Within r²SCAN, the (105) surface of tetragonal YSi$_{2}$ (slab: large) is found to have an adsorption energy of O by r2SCAN of -1.22 eV. Within HSE06, Ca2V2O7 (P-1) is found to have a calculated band gap of 4.67 eV. Measurements on it find a band gap of 2.67 eV (powder, UV-visible absorption edge). Within r²SCAN+rVV10, the (110) surface of chalcopyrite CdGeP2 (I-42d) (against: InP) is found to have a semilocal ionisation energy of 5.35 eV and a semilocal electron affinity of 4.05 eV. Experiment gives CdGeP2 (chalcopyrite, I-42d) an electron affinity of 3.98 eV. Within HSE06, DyMg$_{4}$O(BO$_{3}$)$_{3}$ (Cm) (remark: 4f levels left out) is found to have a calculated least direct gap of 5.98 eV. Within r²SCAN+rVV10, the (001) surface of Zr$_{3}$As (P4$_{2}$/n) is found to have a surface energy of 1.98 J/m². Within r²SCAN, Nd(OH)$_{2}$Cl (P2$_{1}$/m) (remark: 4f levels left out) is found to have a calculated band gap of 5.46 eV. Within r²SCAN, the (10-10) surface of Hf5NiSn3 (P63/mcm) (remark: on (10−10), next to Hf) is found to have an energy of H2O's fragments side by side in r2SCAN of -3.27 eV. Within RPBE, the (114) surface of Pt$_{2}$Cd (I4$_{1}$/amd) is found to have a surface energy of 0.99 J/m². orthorhombic PtSi was studied in r²SCAN+rVV10, where its volume equals 14.9 Å³ per atom. Experiment gives it a volume of 14.79 Å³/atom (diffraction). Within the study of adsorption in HSE06+D4 (starting from r²SCAN's structures), the (001) surface of ordered Zr$_{0.5}$Ti$_{1.5}$As (I4mm) is found to have an adsorption energy of H by HSE06+D4 of -0.74 eV. Within HSE06, Mo$_{11}$CoSi$_{24}$ (P1) is found to have a calculated band gap of 0.39 eV. Ga5As3Te3 (Pmm2) was studied in r²SCAN, where its volume equals 26.6 Å³ per atom. In (Fm-3m) (no spin) was studied in r²SCAN+rVV10, where its density equals 7.43 g/cm³, its cohesive energy equals 2.65 eV/atom and its states at Fermi level equals 0.432 per eV per atom. When In (distorted fcc, I4/mmm) is measured, the density is 7.3 g/cm³. When In (tetragonal, I4/mmm) is measured, the cohesive energy is 2.52 eV per atom. Within r²SCAN, AgAlSnS$_{4}$ (I-4) is found to have a volume of 24.2 Å³ per atom. Within r²SCAN, Pu (I4/mmm) is found to have a largest atomic moment of 4.87 μB, a magnetisation of 0.00 T, a size of the spin polarisation at Fermi level of 0.00 % and a lead of parallel spins over the best other order of -113.3 meV per magnetic atom. Within r²SCAN+rVV10, interstitial N in BiIn3Te4 (I4/mmm) is found to have a binding energy of one added N atom of -1.72 eV, a volume that one added N atom takes up of 8.8 Å³ and a change of the cell's net moment with one N atom added of 0.00 μB. Nd2Ti2O5Se2 (I4/mmm) was studied in HSE06 (remark: 4f levels left out), where its calculated least direct gap equals 1.29 eV and its calculated band gap with spin-orbit coupling equals 1.11 eV. Within r²SCAN, MnGe$_{15}$Te$_{8}$Se$_{8}$ (P1) is found to have a bulk modulus of 30 GPa. MnSb$_{3}$C$_{8}$N$_{8}$H$_{20}$F$_{24}$ (P1) was studied in r²SCAN+rVV10, where its largest atomic moment equals 1.71 μB, its magnetisation equals 0.00 T and its lead of parallel spins over the best other order equals -6 meV per magnetic atom. Within G0W0 from r²SCAN, BaY$_{2}$O$_{4}$ (Pnma) is found to have a calculated excess of the least direct gap over the band gap by G0W0, before the exciton of 0.00 eV. Within the study of adsorption in HSE06 (starting from r²SCAN's structures), the (100) surface of Hf (Im-3m) is found to have an adsorption energy of H by HSE06 of -0.909 eV. Within r²SCAN+rVV10, AuNb$_{2}$Se$_{6}$ (C2/m) is found to have a density of 6.98 g/cm³, an energy above competing phases of 20 meV/atom, a cohesive energy of 4.42 eV/atom and a states at Fermi level of 0.34 per eV per atom. Within PBEsol, Ti6N5 (C2/m) is found to have a volume of 10.1 Å³ per atom. Ti$_{4}$C$_{3}$N (R-3m) was studied in r²SCAN, where its formation energy equals -1.25 eV per atom.